| Formula | Symmetry | System | measured | Theory | Remark | Result |
|---|---|---|---|---|---|---|
| Al4P2AsSb | P3m1, trigonal | - | - | r2SCAN meta-GGA | - | mean electron mass 0.37 electron masses |
| OsRbCsO4 | I-4, tetragonal | - | - | r2SCAN meta-GGA | - | volume 26.9 Å³ per atom |
| CoTi3S6 | R3, rhombohedral | R3 order with 50% unlike pairs | - | r2SCAN meta-GGA | - | density of states within about 0.4 eV of the Fermi level 0.458 states/eV per atom; spin polarisation near the Fermi level -4.63 %; largest spin moment on one atom 1.875 μB; energy relative to the R-3 order 3.483 meV/atom |
| Pt3Cr | I4/mmm, tetragonal | spins 90° spiral | Pt3Cr (Pm-3m): net moment 0.63 μB/atom (from the magnetisation, on an annealed alloy) | AM05 | - | net moment 0.00 μB per atom |
| GeI3 | R-3, rhombohedral | - | - | evGW0@r²SCAN | - | computed band gap 4.18 eV |
| Rh3Pu | Pm-3m, cubic | - | volume 16.51 Å³/atom (diffraction) | DFT (PBEsol) | - | volume 15.2 Å³ per atom |
| PbSnAlNaO6 | R3, rhombohedral | - | - | mBEEF | - | energy of formation -1.96 eV per atom |
| MnBa2Se4 | Fmmm, orthorhombic | - | - | DFT (PBEsol) | not the ground state | energy of formation -1.29 eV per atom |
| PbScBa6O2 | I4/mmm, tetragonal | - | - | DFT (PBEsol) | - | computed band gap 0.00 eV |
| HfPt | Pmma | - | - | r2SCAN meta-GGA | - | computed band gap 0.00 eV |
| CuCo3O | Pm-3m, cubic | - | - | DFT (PBEsol) | - | density 8.336 g/cm³; mean distance to the nearest neighbour 2.009 Å; lattice constant a 3.710 Å; mean distance from the Co site to its 2 nearest neighbours 1.855 Å |
| CoAg2Ru2 | R3m, rhombohedral | - | - | MACE-MPA-0 (machine-learned potential) | without LO-TO splitting | top optical phonon 200 cm⁻¹ |
| Sn4Cu4Pt3NiSc4 | P-43m, cubic | +2% biaxial strain in the (001) plane | - | mBEEF | - | density of states within about 0.4 eV of the Fermi level 0.336 states/eV per atom |
| Hg4Zn2SeTe5 | Cm | - | - | M06-SX | - | computed smallest direct gap 0.485 eV |
| PbFeGe | P42/mcm, tetragonal | - | - | DFT (PBEsol) | - | net moment 0.57 μB per atom |
| CuCd5 | Cmmm, orthorhombic | at 8 GPa | - | SevenNet-0 (machine-learned potential) | - | volume 18.3 Å³ per atom |
| Al2SiO5 | Pnnm, orthorhombic | - | - | LAK | - | median energy of the optical transitions 14.33 eV |
| MoTiCN | R3m, rhombohedral | - | - | r2SCAN meta-GGA | - | energy of formation -0.88 eV per atom |
| Ga3N2As | I-4m2, tetragonal | - | - | r2SCAN meta-GGA | - | volume 14.6 Å³ per atom |
| SnPd5Mg | P4/mmm, tetragonal | - | - | DFT (PBEsol) | - | density of states within about 0.2 eV of the Fermi level 0.614 states/eV per atom; shear modulus (Hill average) 46.42 GPa; Young's modulus (Hill average) 125.7 GPa; elastic constant C11 175.5 GPa; elastic constant C12 116.0 GPa; elastic constant C13 132.5 GPa |
| Y2Ba2O5 | C2/m, monoclinic | on the lattice of Ba2Sc2O5 | - | DFT (PBEsol) | - | onset of strong absorption (10 per μm) 4.450 eV; reflectance at 589 nm 13.91 %; refractive index at 589 nm 2.190; extinction coefficient at 589 nm 0.000; refractive index at 193 nm 2.616; extinction coefficient at 193 nm 0.978 |
| VCo | Pm-3m | +1.5% uniaxial strain along [111] | - | r²SCAN+SOC | - | net moment 0.98 μB per atom |
| MoZr2Li | P4/mmm, tetragonal | - | - | r2SCAN meta-GGA | - | volume 20.3 Å³ per atom |
| cubic Sn3Y | - | - | - | WC | - | lowest optical phonon at the zone centre (negative if imaginary) 73.98 cm⁻¹ |